Formula	Space group	Case	Theory	Remark	Atomic volume [Å3/atom]	experiment
Zr3O	P6322	-	MACE-MPA-0 (machine-learned potential)	-	18.3	Zr3O (R-3c): volume 17.83 Å³/atom (diffraction)
CaF2-type cobalt disilicide	-	under 5 GPa	GGA-PBE	-	12.6	CoSi2 (Fm-3m) at ambient pressure: volume 12.87 Å³/atom (diffraction)
WMoN2	Cc	-	GGA-PBEsol	-	9.9	-
iridium (Ir)	-	under 5 GPa	MEAM (force field)	-	14.0	Ir (Fm-3m) at ambient pressure: volume 14.15 Å³/atom (diffraction)
GeBi2Se2Te2	#119	-	r²SCAN	-	31.2	-
Sc2GaAlO6	P-6m2	-	PET-OMAD-S (machine-learned potential)	-	10.7	-
silicon carbide (SiC)	#156	under 4.5 GPa	GFN1-xTB (tight binding)	-	11.1	SiC (R3m) at ambient pressure: volume 10.33 Å³/atom (diffraction)
W2ZnMgO8	#3	biaxial ε∥ = -1%, (001) plane	MACE-MPA-0 (machine-learned potential)	-	11.4	-
HgZn4Se4Te	Imm2	-1.2% biaxial strain in the (001) plane	PET-OMAD-S (machine-learned potential)	-	24.4	-
RbClF2	#166	-	GGA-PBEsol	-	19.0	-
cubic lead titanate	-	-	rev-vdW-DF2	-	12.4	PbTiO3 (P4mm): volume 12.66 Å³/atom (90 K, diffraction)
AlGa2As3	#44	biaxial ε∥ = -0.75%, (001) plane	GGA-PBE	-	23.7	-
Co6ZrSi6	#191	-	r²SCAN	-	11.8	-
Si3Ge2Sn	P3m1	+2.4% biaxial strain in the (0001) plane	DFT-LDA	-	23.2	-
CuSbTe2	R3m	-	GGA-PBE	-	32.7	-
GeSnO4	#65	-	GGA-PBEsol	-	10.8	-
NaCl-type yttrium monosulfide	-	-	WC	-	20.5	volume 20.65 Å³/atom (diffraction)
Fe2SSe	#11	-	PET-OMat-S (machine-learned potential)	-	13.7	-
tetragonal calcium titanate	#140	-2% [110] uniaxial strain	PET-OMAD-S (machine-learned potential)	-	10.9	unstrained CaTiO3 (I4/mcm): volume 11.76 Å³/atom (298 K, diffraction)
RuNiGeSi	P21/m	-	PET-OMat-S (machine-learned potential)	-	13.7	-
NbTaP2	#187	-	GGA-PBE	-	16.2	-
iron platinum (FePt)	#221	-	GGA-PBE	not the ground state	14.3	FePt (P4/mmm): volume 13.80 Å³/atom (diffraction)
silica (SiO2)	#180	+0.5% [1-100] uniaxial strain	r²SCAN	-	13.7	unstrained SiO2 (P6222): volume 13.23 Å³/atom (diffraction)
NaNF6	#225	-	GGA-PBEsol	doubtful	14.4	-